Simulation summary

1. YAB (YAl₃(BO₃)₄) (R32), missing oxygen atom (v_O): the study of a defect (r2SCAN, against HSE06's band edges) defect's formation energy in mid-gap, under the growth that favours it 1.85 eV
2. Y-Ag compound Y₇Ag₃ (P6₃mc): r2SCAN meta-GGA formation energy -0.2 eV/atom
3. SrRuO3 (Pnma): r2SCAN meta-GGA elongation of the equilibrium shape 1.07, flatness of the equilibrium shape 1.04, share of the equilibrium shape on its main form of face 21 %, mean surface energy of the equilibrium shape 1.344 J/m², formation energy of a 5 nm particle -1.925 eV per atom, sphericity of the equilibrium shape 0.96
4. Ti4Ga2AlGe5 (I-4m2), neutral Ti vacancy: r2SCAN meta-GGA change of the net moment by a vacancy 0.00 μB
5. tetragonal V₂O(PO₄): r2SCAN meta-GGA bulk modulus 178 GPa
6. scandium tin telluride (Sc₂SnTe₄) (C2/m): r2SCAN meta-GGA density 5.26 g/cm³, energy above competing phases 35 meV/atom, cohesive energy 3.98 eV/atom
7. lithium neodymium oxide (LiNdO₂) (P2₁/c): HSE06 hybrid DFT (remark: 4f levels left out) calculated band gap 5.1 eV
8. scandium vanadium oxide (ScV₂O₄) (I4₁/amd): r2SCAN meta-GGA volume 11 Å³/atom
9. silver zinc gallium sulfide (AgZnGaS₃) (I4̄2d): r2SCAN meta-GGA electronic permittivity by r2SCAN 6.02
10. bismuth tin selenide (Bi₂Sn₃Se₆) (R3̄m): HSE06 hybrid DFT calculated least direct gap 0.55 eV, calculated band gap with spin-orbit coupling 0.19 eV, density 6.55 g/cm³, energy above competing phases 23 meV/atom; vs expt.: Bi2Sn3Se6 (orthorhombic): density 6.883 g/cm³ (calculated from X-ray cell)
11. Bi4Ge3O12 (I-43d): HSE06 hybrid DFT volume 16 Å³/atom; vs expt.: volume 15.34 Å³/atom (diffraction)
12. zircon-type ScVO₄ (100) (I4₁/amd): the study of adsorption in HSE06+D4 (starting from r2SCAN's structures) adsorption energy of H by HSE06+D4 -0.37 eV
13. ThMo₂Ge₂C (102) (P4/mbm): r2SCAN+rVV10 surface energy 2.0 J/m2
14. potassium uranium oxide (K₄UO₅) (I4/m): HSE06 hybrid DFT calculated band gap 4.2 eV
15. Ta₉O₂₁(PO₄) (I4̄): r2SCAN+rVV10 volume 13 Å³/atom
16. LiCa7(O2)8 (P1), (100) surface: r2SCAN meta-GGA surface energy 0.5 J/m2
17. La (100) (Im3̄m): r2SCAN meta-GGA work function 2.6 eV; vs expt.: La (P63/mmc): work function 3.3 eV (thermal work function)
18. SiB3 (Imma): r2SCAN meta-GGA electronic permittivity by r2SCAN 10.35
19. Y₂GeO₅ (C2/c): HSE06 hybrid DFT calculated band gap 5.8 eV
20. In₂₄V₇AsO₅₆ (Fmm2): r2SCAN meta-GGA formation energy -2.0 eV/atom
21. lutetium chromium oxide (LuCrO₃) (Pnma): r2SCAN+U formation energy -3.2 eV/atom
22. ordered CdGeSb₁.₅P₀.₅ (C2): the study of doping limits (r2SCAN+rVV10, against HSE06's band edges) n-type doping limit below the conduction-band bottom -0.26 eV, p-type doping limit above the valence-band top -0.38 eV, higher doping limit -0.26 eV
23. Pd4CuGa (C2/m): r2SCAN meta-GGA density 10.96 g/cm³, energy above competing phases 16 meV/atom, cohesive energy 4.24 eV/atom, states at Fermi level 0.33 per eV per atom
24. ordered Mg₀.₄Cd₀.₂Zn₀.₄Se (Imm2): r2SCAN meta-GGA net magnetic moment 0.0 μB/atom
25. copper hafnium nitride (CuHf₆N₄) (Cmcm): r2SCAN meta-GGA formation energy -1.5 eV/atom
26. Sr5Mo2N7 (P-1): r2SCAN+rVV10 shear modulus 36 GPa, Young's modulus 92 GPa
27. protactinium iron antimonide (PaFeSb₂) (P4/nmm): r2SCAN+rVV10 (remark: the magnetic order is undecided) largest atomic moment 2.26 μB, magnetisation 0.00 T, size of the spin polarisation at Fermi level 0.00 %, lead of parallel spins over the best other order -2 meV per magnetic atom
28. Th-Cu-Sn compound ThCu₅Sn (Pnma): r2SCAN meta-GGA volume 16 Å³/atom
29. Ta-W compound Ta₄W (I4/m): r2SCAN meta-GGA volume 18 Å³/atom
30. Zr₆ON₂ (P3̄1m): r2SCAN+rVV10 density 6.88 g/cm³, energy above competing phases 24 meV/atom, cohesive energy 6.98 eV/atom, states at Fermi level 0.73 per eV per atom
31. Cu-Sn compound CuSn₂ (Fm3̄m): GGA-PBEsol mean surface energy of the equilibrium shape 0.616 J/m², flatness of the equilibrium shape 1, elongation of the equilibrium shape 1, sphericity of the equilibrium shape 0.97, formation energy of a 5 nm particle 0.110 eV per atom
32. Mg-Ag-In compound MgAg₄In (C2/m): r2SCAN meta-GGA density 8.68 g/cm³, energy above competing phases 7 meV/atom, cohesive energy 2.70 eV/atom, states at Fermi level 0.25 per eV per atom